We ran SOGGA on Sc₂RuPt (P4/mmm) and found that its V/N is 16.4 A^3/atom.

We ran WC on In2Ga3AlAs6 (P-4m2) and found that its V/N is 25.0 A^3/atom.

When Li2AuAs (P63/mmc) is calculated with DFT (LDA), the V/N is 16.1 A^3/atom.

When ZrV₂S₄Se₂ (P3̄m1) is calculated with r2SCAN+rVV10, the V/N is 20.4 A^3/atom.

When SrAu₄Ag (F4̄3m) is calculated with PET-MAD-S 1.6 (machine-learned potential), the V/N is 20.8 A^3/atom.

When AgGa2AsTe2 (I-4m2) is calculated with DFT-PBEsol, the V/N is 27.4 A^3/atom.

We ran DFT-r2SCAN on BaCaBeSb₂ (Cmc2₁) (at a pressure of 1 GPa) and found that its V/N is 29.4 A^3/atom.

When CsAlBiH (P3m1) is calculated with DFT-HSE06, the V/N is 30.4 A^3/atom.

Measurements on unstrained MgO (Fm-3m) find a volume of 9.34 Å³/atom (300 K, diffraction). We ran PET-OMAD-S (machine-learned potential) on MgO (Fm-3m) (-2% uniaxial strain along [001]) and found that its V/N is 9.3 A^3/atom.

In the lab, TiCu2Al (Fm-3m) shows a volume of 13.66 Å³/atom (diffraction). We ran DFT-HSE06 on L21 TiCu₂Al and found that its V/N is 13.5 A^3/atom.

When unstrained BaTiO3 (R3m) is measured, the volume is 12.84 Å³/atom (diffraction). When rhombohedral BaTiO₃ ([112̄0] axis strained uniaxially by +1.5%) is calculated with rigid-ion Morse (force field) (remark: doubtful), the V/N is 12.9 A^3/atom.

We ran HSE06+D3(BJ) on Sb₄Se₃ (R3̄m) ([11̄00] axis strained uniaxially by -1%) and found that its V/N is 26.3 A^3/atom.

When AgAuTe₂ (P3m1) is calculated with revTPSS, the V/N is 29.6 A^3/atom.

In experiments on Cu2CdSnSe4 (I-42m), the volume is 24.26 Å³/atom (diffraction). We ran r2SCAN+D3(BJ) on stannite Cu₂CdSnSe₄ and found that its V/N is 24.1 A^3/atom.

We ran DFT-PBEsol on SnGe₃ (R3m) ((0001) plane strained biaxially by +1%) and found that its V/N is 26.1 A^3/atom.

We ran MACE-MPA-0 (machine-learned potential) on RhNi2Mg3 (P4/mmm) and found that its V/N is 14.6 A^3/atom.